Simulation summary

Ag1 Ga1 Ni1 Sc1 (F4̄3m, No. 216) by PBEsol => cell volume per atom 15.2 Å³ per atom
tetragonal tungsten bronze K₀.₆Li₀.₄NbO₃ (P4/mbm, No. 127), biaxial ε_∥ = -1.5%, (110) plane by r2SCAN => cell volume per atom 12.5 Å³ per atom
Li3 Mg1 (Pm3̄m, No. 221) by LDA => cell volume per atom 18.9 Å³ per atom
Fe5 Si7 (I4mm, No. 107) by r2SCAN => cell volume per atom 12.6 Å³ per atom
HfTi2Si3 (P-1) by PET-OMat-S (machine-learned potential) => cell volume per atom 15.8 Å³ per atom
Na2Zn2AsP (P-4m2) by SevenNet-l3i5 (machine-learned potential) => cell volume per atom 20.4 Å³ per atom
ordered InAs₀.₈₇₅Sb₀.₁₂₅ (P4̄m2, No. 115) by PET-OMAD-S (machine-learned potential) => cell volume per atom 29.0 Å³ per atom
Co3 Pd5 (P4/mmm, No. 123) by PBEsol => cell volume per atom 13.2 Å³ per atom
CsCl-type cobalt monosilicide, biaxial ε_∥ = -4.5%, (001) plane by r2SCAN+rVV10 => cell volume per atom 10.2 Å³ per atom
Ge1 Ir1 (Pnma, No. 62) by SOGGA => cell volume per atom 15.2 Å³ per atom; vs lab value: volume 15.37 Å³/atom (diffraction)
ordered Li₃As₀.₅Sb₀.₅ (P6̄m2, No. 187) by BEEF-vdW => cell volume per atom 17.8 Å³ per atom
C40 titanium disilicide by PET-OMat-S (machine-learned potential) => cell volume per atom 14.2 Å³ per atom; vs lab value: TiSi2 (Fddd): volume 14.14 Å³/atom (diffraction)